- Ge7C (Amm2): PBEsol+D3(BJ) DOS within ~0.2 eV of E_F 0.115 states/eV per atom
- AuC6 (P6/mmm), at 3 GPa: GFN1-xTB (tight binding) (remark: doubtful: it relaxed to a cell whose proportions differ from the given one's by over 8%) DOS within ~0.2 eV of E_F 0.279 states/eV per atom
- tetragonal La2TiVO6 (P4/mmm, #123): PBE DOS within ~0.2 eV of E_F 0.467 states/eV per atom, near-E_F spin polarization 24.73 %, highest spin magnetic moment among all atomic sites 1.500 Bohr magnetons
- monoclinic Fe2CoPd2Ni3 (C2/m, #12), under biaxial strain of +1.6% in the (010) plane, other dimensions fixed: PBEsol DOS within ~0.2 eV of E_F 0.762 states/eV per atom, near-E_F spin polarization -63.36 %, highest spin magnetic moment among all atomic sites 2.989 Bohr magnetons, strain energy 8.691 meV/atom
- tetragonal TiCoCuAl (P4mm, #99): PBE DOS within ~0.2 eV of E_F 0.733 states/eV per atom, average Fermi velocity 2.854 10⁵ m/s
- TaMoSe4, sheet: PBE+SOC DOS within ~0.2 eV of E_F 0.584 states/eV per atom
- orthorhombic InB3N3Sb (Pmm2, #25): r2SCAN+D3(BJ) DOS within ~0.2 eV of E_F 0.158 states/eV per atom
- trigonal RuPdIrSi6 (P3m1, #156): PBE DOS within ~0.2 eV of E_F 0.348 states/eV per atom
- tetragonal CaAgCoAs2 (I-4m2, #119): PBEsol (remark: not the ground state) DOS within ~0.2 eV of E_F 0.742 states/eV per atom, near-E_F spin polarization -48.90 %, highest spin magnetic moment among all atomic sites 0.817 Bohr magnetons
- tetragonal RuCoPdSi6 (I4mm, #107): LAK DOS within ~0.2 eV of E_F 0.414 states/eV per atom
- rock-salt ScSb (Fm-3m, #225), uniaxial strain ∥ [001]: +1%: LDA DOS within ~0.2 eV of E_F 0.188 states/eV per atom, average Fermi velocity 6.889 10⁵ m/s, strain energy 1.177 meV/atom, σ_uniaxial (tensile > 0) 1.655 GPa
- orthorhombic NaSrSn2O6 (Cmmm, #65): LDA DOS within ~0.2 eV of E_F 0.623 states/eV per atom
- trigonal CuCo2AuSn2 (P-3m1, #164): LDA DOS within ~0.2 eV of E_F 0.739 states/eV per atom
- trigonal LaTiO3 (P3m1, #156), in the unit cell of LaLuO3: WC DOS within ~0.2 eV of E_F 0.730 states/eV per atom, near-E_F spin polarization 92.25 %, highest spin magnetic moment among all atomic sites 0.769 Bohr magnetons [measured: unstrained LaTiO3 (orthorhombically distorted perovskite, Pnma): ordered moment = 0.46 μB (for Ti, neutron scattering)]
- orthorhombic FePdNi (Imm2, #44): LDA DOS within ~0.2 eV of E_F 0.753 states/eV per atom, average Fermi velocity 3.639 10⁵ m/s, near-E_F spin polarization -56.46 %, highest spin magnetic moment among all atomic sites 2.822 Bohr magnetons
- trigonal Ag2Al3 (P-3m1, #164), uniaxial strain ∥ [0001]: -4.5%: PBE DOS within ~0.2 eV of E_F 0.365 states/eV per atom, strain energy 16.43 meV/atom, σ_uniaxial (tensile > 0) -6.988 GPa
- cubic Ca2TiReO6 (Fm-3m, #225): LDA (VWN) DOS within ~0.2 eV of E_F 0.401 states/eV per atom
- cubic TaN (Fm-3m, #225), in the unit cell of VN: PBE DOS within ~0.2 eV of E_F 0.310 states/eV per atom, average Fermi velocity 12.02 10⁵ m/s
- CSi3 (P-4m2): PW91 DOS within ~0.2 eV of E_F 0.130 states/eV per atom
- orthorhombic IrMoO5 (Amm2, #38): r²SCAN DOS within ~0.2 eV of E_F 0.248 states/eV per atom
- D022 TaAl3, pressure: 8 GPa: vdW-DF-C09 DOS within ~0.2 eV of E_F 0.138 states/eV per atom
- tetragonal Ta2Si (I4/mcm, #140): revTPSS DOS within ~0.2 eV of E_F 0.536 states/eV per atom
- InPN2 (P3m1), on the lattice of InBN2: PBE DOS within ~0.2 eV of E_F 0.426 states/eV per atom, average Fermi velocity 3.266 10⁵ m/s
- W7Mo (P-4m2), +1.6% uniaxial strain along [001]: PBEsol DOS within ~0.2 eV of E_F 0.331 states/eV per atom
- face-centered cubic Pd: AM05 DOS within ~0.2 eV of E_F 2.147 states/eV per atom, average Fermi velocity 2.981 10⁵ m/s, isotropic shear modulus μ (Hill approximation) 55.80 GPa, polycrystalline Young's modulus (Hill) 153.6 GPa, elastic constant C11 250.2 GPa, elastic constant C12 186.2 GPa [measured: shear modulus = 43 GPa (polycrystal, coarse-grained, fully dense), Young's modulus = 115 GPa, C11 = 227.1 GPa (single crystal, 300 K), C12 = 176.04 GPa (fcc, single crystal, 300 K, adiabatic)]
- hexagonal NbPI (P-6m2, #187), under biaxial strain of +1.5% in the (0001) plane, other dimensions fixed: LDA DOS within ~0.2 eV of E_F 1.107 states/eV per atom
- monoclinic AuGaSSe (Cm, #8), (001) biaxial strain, ε = -1%: r2SCAN+D3(BJ) (remark: doubtful) DOS within ~0.2 eV of E_F 0.087 states/eV per atom
- monoclinic Ti4CN3 (C2/m, #12), (001) biaxial strain, ε = +1.2%: LDA DOS within ~0.2 eV of E_F 0.363 states/eV per atom
- AgAu4Al (P-6m2): BLYP DOS within ~0.2 eV of E_F 0.313 states/eV per atom
- orthorhombic GaAlNSb (Pmm2, #25): WC DOS within ~0.2 eV of E_F 0.309 states/eV per atom, average Fermi velocity 7.624 10⁵ m/s
- Hg3Sb (Pm-3m): LDA (remark: doubtful) DOS within ~0.2 eV of E_F 0.529 states/eV per atom, average Fermi velocity 8.276 10⁵ m/s
- BaLaFe2O6 (Fm-3m), no spin: RPBE DOS within ~0.2 eV of E_F 1.655 states/eV per atom, relative energy vs. the run started from ferromagnetic order 1042 meV per Fe atom